First-principles data

With DFT (PBEsol), we obtain for Sr3ZrRuO7 (#107) (pressure: 4 GPa) (remark: doubtful: a missing or small moment may come from starting with too little spin, or none) a density of states within about 0.4 eV of the Fermi level of 0.346 states/eV per atom, a spin polarisation near the Fermi level of -1.62 % and a largest spin moment on one atom of 0.208 μB.

When unstrained SiO2 (phase not stated) is measured, the band gap is 9.0 eV (300 K). With GW (G0W0@PBE), we obtain for β-cristobalite SiO2 (I-42d) (+1% biaxial strain in the (001) plane) a calculated band gap of 8.8 eV.

With PW91, we obtain for an atomically thin sheet of GeSe (biaxial strain ε_∥ = +0.75%) an ionization potential of 4.7 eV.

With revPBE+D3(BJ), we obtain for NaInO2 (R-3m) (+2% uniaxial strain along [11-20]) (remark: doubtful) a hole mass (harmonic mean over directions) of 1.696 m_e.

Measurements on Ru (P63/mmc) find a longitudinal speed of sound of 6.75 km/s (single crystal). Measurements on Ru (hcp, P63/mmc) find a Poisson's ratio of 0.251 and a transverse speed of sound of 3740 m/s. Measurements on Ru (hexagonal, P63/mmc) find a Debye temperature of 600 K (approximate). Calculations on Ru (Fm-3m) with DFT (PBEsol) yield an elastic constant C44 of 272.7 GPa, a Poisson's ratio (Hill average) of 0.246, a longitudinal speed of sound in a polycrystal of 6.995 km/s, a transverse speed of sound in a polycrystal of 4.059 km/s and an elastic Debye temperature of 565.0 K.

With MACE-MPA-0 (machine-learned potential), we obtain for Sn2Pb3Si3 (#156) a shear modulus (Hill average) of 13.67 GPa, a Young's modulus (Hill average) of 37.20 GPa, an elastic constant C11 of 62.56 GPa, an elastic constant C12 of 36.07 GPa, an elastic constant C13 of 33.21 GPa and an elastic constant C33 of 69.69 GPa.

Calculations on NaYSi2O6 (#123) (pressure: 4 GPa) with HSE06@PBE yield a calculated smallest direct gap of 7.277 eV.

With DFT (PBE), we obtain for HfTi4Nb2N7 (#160) (constrained to the HfTi4V2N7 lattice) a density of states within about 0.4 eV of the Fermi level of 0.378 states/eV per atom.

Calculations on Te8O (#5) with DFT (PBEsol) yield a formation energy of -0.1 eV/atom.

Calculations on BeHg2Zn2O5 (#12) with AM05 yield a density of states within about 0.2 eV of the Fermi level of 0.092 states/eV per atom.

Calculations on Ag2Bi (#191) with PBE+D3(BJ) yield a volume of 22 Å³/atom.

As measured, unstrained EuTe (Fm-3m) has a volume of 35.68 Å³/atom (diffraction). Calculations on EuTe (#225) (uniaxial strain ε = +1% along [111]) with DFT (PBEsol) yield a volume of 32 Å³/atom.